First-principles data

[r²SCAN] RbThS2 [R-3m]: E_f = -1.91 eV/atom
[HSE] Sr2LaH5O [Imm2]: computed band gap = 2.69 eV
[r²SCAN] Hf9ZrInGa3C6Sb [P3m1]: average volume per atom = 16.3 A^3/atom
[r²SCAN] TiVMoN3 [P-62c]: bulk elastic modulus = 344 GPa
[r2SCAN+rVV10] ZnAlSbTe [Pmn21]: density = 4.95 g/cm^3, decomposition energy (negative if stable) = 9 meV per atom, cohesive energy E_c = 3.06 eV/atom
[r²SCAN] LaY(BO3)2 [Pmc21], (102) surface (remark: may be polar): surface energy σ = 1.11 J/m2
[r²SCAN] VPt [P4/mmm]: bulk elastic modulus = 222 GPa
[r²SCAN] BaTm2O4 [Pnma], (100) surface: surface energy σ = 1.01 J/m2
[r2SCAN+D4] vanadyl arsenate [P4/n]: average volume per atom = 11.6 A^3/atom; vs experiment: VO(AsO4) (P21/c): volume = 11.92 Å³/atom (298 K, diffraction)
[GGA-PBEsol] LiRhAl2 [Cmme], (010) surface: surface energy σ = 1.57 J/m2
[r2SCAN+rVV10] KLiBa2Ge4Te [P-42m]: net magnetic moment μ = 0.00 Bohr magnetons per atom
[r²SCAN] Zn17Zr17TaN36 [Cm]: density = 6.32 g/cm^3, decomposition energy (negative if stable) = 42 meV per atom, cohesive energy E_c = 5.34 eV/atom, D(E_F) = 0.15 per eV per atom
[r²SCAN] Zr4AlC2 [P63/mmc], (0001) surface: vacuum work function = 4.51 eV
[r²SCAN] double perovskite Ca2GaTaO6: net magnetic moment μ = 0.00 Bohr magnetons per atom
[r²SCAN] pyrochlore dysprosium dititanate: E_f = -3.67 eV/atom
[r²SCAN] Li5AlH2F6 [P4332]: E_f = -2.60 eV/atom
[r²SCAN] Mn2AlSi [I4/mmm]: maximum local magnetic moment = 2.99 μ_B, magnetization = 0.00 T, absolute DOS spin polarization at E_F = 0.00 %, energy by which FM order is favored over the best competing order = -52 meV per magnetic atom
[HSE] beta-tellurium(IV) oxide [Pbca]: E_f = -0.94 eV/atom; vs experiment: formation enthalpy = -77.1 kcal/mol (tellurite)
[r²SCAN] Cu5SiAsS7 [P21], (101) surface: surface energy σ = 0.26 J/m2
[r²SCAN] TlPb3HfNb3O13 [R3]: net magnetic moment μ = 0.00 Bohr magnetons per atom
[HSEsol] BeZrN2 [P3m1]: computed band gap = 3.00 eV
[r²SCAN] CoAl32N31 [P-43m]: bulk elastic modulus = 202 GPa
[r²SCAN] Fe3Co3B2Te [P42/mcm]: bulk elastic modulus = 131 GPa
[HSE] InSbO2F4 [P21/c]: computed smallest direct gap = 3.12 eV, computed energy gap including spin-orbit interaction = 3.11 eV
[r²SCAN] CsHf2Sb2N [P4/mmm]: E_f = -0.99 eV/atom
[r2SCAN+U] iron(III) oxyfluoride [Cmmm]: Wulff-shape surface energy Σγ_hkl A_hkl/ΣA_hkl = 0.65 J/m2, largest {hkl} Wulff area fraction = 50 %, equilibrium morphology flatness = 2.02, elongation of the Wulff shape = 1.38, Wulff crystal sphericity = 0.80, ΔE_f (5 nm particle) = -1.982 eV/atom
[r²SCAN] V2InC [P63/mmc]: elastic shear modulus = 113 GPa, Young modulus = 276 GPa
[r²SCAN] silicon dioxide [P212121], (010) surface: surface energy σ = 2.00 J/m2; vs experiment: SiO2 (amorphous): mean surface energy = 0.26 J/m² (296 K, total surface energy, anhydrous, heat of solution)
[r²SCAN] Mg2Ni3O6 [C2/m]: computed band gap = 0.35 eV
[r2SCAN+U] MgNi2O4 [P2/m]: net magnetic moment μ = 0.00 Bohr magnetons per atom
[HSE] Gd7Ti5O20 [Pm]: computed smallest direct gap = 2.43 eV, computed energy gap including spin-orbit interaction = 2.42 eV
[r2SCAN+rVV10] KSiIO6 [P312], (0001) surface (remark: may be polar): surface energy σ = 1.36 J/m2